crystal	space group	case	theory	remark	result	measured
calcium hafnium sulfide (CaHfS3)	No. 148	-	LDA	-	CBM effective mass 1.15 m_e	-
Y2InC	No. 194	-	SevenNet-l3i5 (machine-learned potential)	-	min. optical phonon freq. at Γ (imag. as negative) 48.00 1/cm	-
ZnPb4Se4Te	No. 107	-	r2SCAN	doubtful	hole effective mass mh* harmonically averaged over directions 0.319 m_e	-
FePbGe	No. 132	-	rSCAN	doubtful: it includes the strain energy of another functional's geometry	heat of formation 0.31 eV per atom	-
Cu3PS4	P-43m	-	vdW-DF-cx	-	bulk modulus 84 GPa	-
K2NiF4-type calcium orthogermanate	-	+0.75% biaxial strain in the (001) plane	HSE06	-	lattice parameter a 3.762 Å; lattice parameter c 11.66 Å; D_calc 4.363 g/cm^3; mean nearest-neighbour distance 1.987 Å; distance from germanium to the closest atom in its first coordination shell 1.876 Å; distance from germanium to the furthest atom in its first coordination sphere 1.881 Å	unstrained Ca2GeO4 (K2NiF4 type, I4/mmm): a = 3.7, c = 11.88 Å (298 K, X-ray powder diffraction), density = 4.42 g/cm³ (298 K, X-ray density, X-ray powder diffraction)
Al4B2N2As3P	P1	at 15 GPa	r2SCAN	-	E_onset (α = 10 μm⁻¹) 2.853 eV; R(589 nm) 28.00 %; refractive index at a wavelength of 589 nm 3.245; imaginary refractive index (589 nm) 0.088; refractive index at a wavelength of 193 nm 2.600; imaginary refractive index (193 nm) 2.582	-
LuAg2O4	No. 88	-	MACE-MPA-0 (machine-learned potential)	-	average volume per atom 12.3 Å³/atom	-
MnPd3Ni12	No. 123	-	PBEsol	-	polycrystalline transverse sound velocity 3.089 km/s; elastic-constant Debye temperature TD 457.2 K	-
delafossite LaCuO2	No. 166	+3% biaxial strain in the (11-20) plane	vdW-DF	-	average volume per atom 20.0 Å³/atom	unstrained LaCuO2 (R-3m): volume = 18.10 Å³/atom (diffraction)
C5H5FBrN	No. 11	-	HSE06+D3	doubtful	hole effective mass mh* harmonically averaged over directions 2.603 m_e	-
Ti8AgPdZn2	No. 139	-1% uniaxial strain along [001]	HSE06	-	N(E) within ~0.4 eV of EF 0.428 states/eV per atom	-
iron tetraboride (FeB4)	No. 58	-	r2SCAN+rVV10	-	N(E) within ~0.2 eV of EF 0.355 states/eV per atom	-
Ca2SnI6	No. 166	-	HSE06	-	calculated direct gap Eg,dir 2.842 eV	-
Sr2CoGe2O7	No. 113	-	PBE+U	-	lattice parameter a 8.262 Å; lattice parameter c 5.400 Å	a = 8.169, c = 5.325 Å (295 K, powder XRD)
Fe2Si	P4/mmm	no spin	r2SCAN-L	-	N(E) within ~0.4 eV of EF 1.120 states/eV per atom	-
Cd2BiPO6	No. 36	-	r2SCAN	-	CBM effective mass 1.10 m_e	-
MnFe8Pd2Ni	No. 25	-	PBEsol	doubtful	net magnetization 1.32 Bohr magnetons per atom	-
MgZrPd2	P63/mmc	-	LDA	-	N(E) within ~0.2 eV of EF 0.627 states/eV per atom	-
niobium monoboride (NbB)	No. 141	at 10 GPa	r2SCAN	-	N(E) within ~0.2 eV of EF 0.248 states/eV per atom	-
HfTi2PdNi3Sb4	No. 6	-	MACE-MPA-0 (machine-learned potential)	-	min. optical phonon freq. at Γ (imag. as negative) 62.16 1/cm	-
thortveitite (scandium disilicate)	No. 12	at 7.5 GPa	HLE17	-	calculated band gap 4.76 eV	-
MgIrNiGa	No. 216	-	vdW-DF-C09	-	heat of formation -0.38 eV per atom	-
vanadium digermanide (VGe2)	No. 180	-	MS-PBEl	-	N(E) within ~0.2 eV of EF 0.619 states/eV per atom; energy relative to the MoSi2-type phase -30.01 meV/atom	-
Ti8CoPd3	No. 123	+2% biaxial strain in the (110) plane	MACE-MPA-0 (machine-learned potential)	-	energy difference ΔE with respect to the unstrained lattice 6.442 meV/atom; avg. in-plane stress (+ = tension) 3.095 GPa	-
ytterbium(II) iodide (YbI2)	No. 62	on the lattice of EuI2	PBEsol	-	CBM effective mass 0.50 m_e	-
GaAlNSb	P3m1	-	r2SCAN	doubtful: the cell is unstable against strain in DFT	elastic stiffness coefficient c11 172.2 GPa; elastic stiffness coefficient c12 69.70 GPa; elastic stiffness coefficient c13 3.55 GPa; elastic stiffness coefficient c33 49.30 GPa; elastic stiffness coefficient c44 -14.81 GPa	-
Co3Ni	No. 166	-	PBEsol	-	N(E) within ~0.2 eV of EF 1.102 states/eV per atom; average Fermi velocity 3.022 10⁵ m/s; spin polarization around the Fermi energy -72.40 %; highest spin magnetic moment among all atomic sites 1.624 μ_B	-
Nb4CrMoB4	No. 83	-	PBEsol	-	heat of formation -0.70 eV per atom	-
GaAlSb2	Pmm2	-	WC	doubtful: it includes the strain energy of another functional's geometry	E − E(P-4m2 order, 22% unlike pairs) 1.215 meV/atom	-
tin disulfide (SnS2)	-	two-dimensional structure, +2.4% biaxial strain in its plane	HSE06@PBE	-	calculated band gap 2.47 eV	-
NbNi4	No. 166	-	HSE06	doubtful: the cell isn't fully relaxed	N(E) within ~0.2 eV of EF 0.462 states/eV per atom; spin polarization around the Fermi energy -26.48 %; highest spin magnetic moment among all atomic sites 0.938 μ_B	-